formula	symmetry	case	theory	remark	result	measured
aluminum tungsten nitride AlWN3	#40	-	r2SCAN	doubtful: two programs disagree under PBEsol	lattice parameter b 15.19 Å	-
W2OF8	#12	-	r²SCAN+rVV10	-	lattice parameter b 8.688 Å; lattice parameter c 6.522 Å; density 5.343 g/cc; mean NN distance 1.881 Å; cell angle beta (conventional cell) 90.86 °; average distance between W and its 6 nearest neighbours 1.920 Å	-
silver zirconium fluoride Ag3ZrF7	#8	-	r2SCAN	doubtful: two programs disagree under PBEsol	lattice parameter b 7.616 Å	-
KHS	P21/m	-	r2SCAN	-	lattice parameter b 4.930 Å; lattice parameter c 6.588 Å; density 1.726 g/cc; mean NN distance 1.874 Å; cell angle beta (conventional cell) 100.9 °	a = 4.306, b = 4.91, c = 6.538 Å (4 K, neutron powder diffraction, on the paper's own axes); KHS (B22, R-3m): density 1.71 g/cm³
β-HfMo2O8	C2/c	-	r2SCAN	doubtful: two programs disagree under PBEsol	lattice parameter b 7.883 Å	a = 11.414, b = 7.91, c = 7.439 Å (powder X-ray diffraction, on the paper's own axes)
Lu2Zr2O7	C2/m	-	r2SCAN	doubtful	lattice parameter b 9.275 Å	-
AgNCO	Cmcm	+2% biaxial strain in the (100) plane	r²SCAN+D3(BJ)	-	lattice parameter b 11.14 Å; lattice parameter c 5.939 Å; density 4.288 g/cc; mean NN distance 1.433 Å	AgNCO (Cmcm): a = 3.88, b = 10.752, c = 5.804 Å (crystal structure redetermination, on the paper's own axes); unstrained AgNCO (orthorhombic, Cmcm): density 4.107 g/cm³ (single crystal, X-ray density, X-ray diffraction)
mercury molybdenum oxide HgMoO4	#15	biaxial ε_∥ = -2.4%, (100) plane	r2SCAN	-	lattice parameter b 5.989 Å; lattice parameter c 5.015 Å; density 7.470 g/cc; mean NN distance 1.845 Å; shortest Mo–neighbor distance in the first coordination shell 1.725 Å; largest Mo–ligand distance in the first coordination shell 1.926 Å	HgMoO4 (C2/c): a = 11.282, b = 6.055, c = 5.154 Å (structure determination, on the paper's own axes)
TeO2	#5	-	PBEsol	-	lattice parameter b 4.756 Å; lattice parameter c 5.368 Å; density 5.838 g/cc; mean NN distance 1.921 Å; cell angle beta (conventional cell) 95.06 °	TeO2 (P41212): density 5.9 g/cm³
InGaS2	Pmn21	-	PBEsol	doubtful	lattice parameter b 4.466 Å	-
Eu2AgMg	Amm2	-	PBEsol	doubtful	lattice parameter b 3.918 Å	-
SbF3	#63	-	r2SCAN	doubtful: two programs disagree under PBEsol	lattice parameter b 8.568 Å; lattice parameter c 7.691 Å; average distance between Sb and its 9 nearest neighbours 2.483 Å	-